First-principles data

At the r2SCAN meta-GGA level, LaAl<sub>2</sub>BiO<sub>6</sub> (#155) shows a calculated smallest direct gap of 3.322 eV.
According to DFT-LDA, Zn<sub>2</sub>PI (#156) has a volume of 24.2 Å³/atom.
At the PBE+D3(BJ) level, InVTe<sub>4</sub> (#187) shows a density of states within about 0.2 eV of the Fermi level of 0.733 states/eV per atom, a spin polarisation near the Fermi level of 11.84 % and a largest spin moment on one atom of 1.386 μB.
Measurements on ZnS (P63mc) find a volume of 19.71 Å³/atom (8-layer polytype, diffraction). At the r2SCAN meta-GGA level, 8H-ZnS (P63mc) shows a volume of 19.6 Å³/atom.
According to r2SCAN meta-GGA, TaZrGe₂ (Cmmm, no. 65) (at a pressure of 5 GPa) has a lattice constant a of 3.752 Å, a lattice constant b of 4.830 Å, a lattice constant c of 7.625 Å, a density of 10.03 g/cm³, a mean distance to the nearest neighbour of 2.653 Å and a mean distance from the Ta site to its 4 nearest neighbours of 2.632 Å.
At the DFT-LDA level, spinel cadmium chromite (#227) (ferromagnetic configuration) shows a largest spin moment on one atom of 2.603 μB.
According to LDA (VWN), SnCdS<sub>2</sub> (#123) has a density of states within about 0.2 eV of the Fermi level of 0.180 states/eV per atom and a mean Fermi velocity of 7.482 10⁵ m/s.
At the HSE06 hybrid DFT level, Ca2Sc2CAs2 (P-6m2) shows a calculated band gap of 0.16 eV.